DFT results

crystal  space group  case  functional  remark  result  lab value
TaCo  P21/m  -  PBEsol+DMFT  -  max. long-lived d moment (PM state) 0.087 μ_B; maximum instantaneous local moment of a d shell 1.436 μ_B; quasiparticle mass enhancement 1.179  -
SnCd5Se3TeS2  Cm  -  r2SCAN meta-GGA  doubtful: it includes the strain energy of another functional's geometry  ΔEf -0.57 eV per atom  -
MnS  I-4m2  -  DFT (PBEsol)  -  me* 1.96 mₑ  -
HfSe2  Pnma  -  HSE06+D3(BJ)  -  theoretical smallest direct gap 0.454 eV  HfSe2 (1T, P-3m1): smallest direct gap = 2.02 eV (reflectivity)
Hf4Nb4Mo  I4/mmm  uniaxial strain ∥ [100]: +2.4%  r2SCAN meta-GGA  -  unit-cell edge length c 3.330 angstrom; crystallographic density Dx 11.14 g/cc; mean nearest-neighbour distance 2.811 angstrom; shortest Mo–neighbor distance in the first coordination shell 2.823 angstrom; longest Mo–neighbour distance in the first coordination sphere 2.823 angstrom; avg. transverse strain εT -0.721 %  -
MgCdHg2Se4  P-1  -1.2% biaxial strain in the (010) plane  HSE06 hybrid DFT  -  theoretical smallest direct gap 2.107 eV  -
UIr2Ge2  I4/mmm  -  v2-sregTM  not the ground state  D(E) averaged from about 0.2 eV below to about 0.2 eV above EF 1.002 states/eV per atom; DOS spin polarization near EF 53.29 %; highest spin moment of any atom 2.239 μ_B  -
Mg4Zn2S3Te3  P3m1  P = 3 GPa  r2SCAN meta-GGA  -  me* 0.25 mₑ  -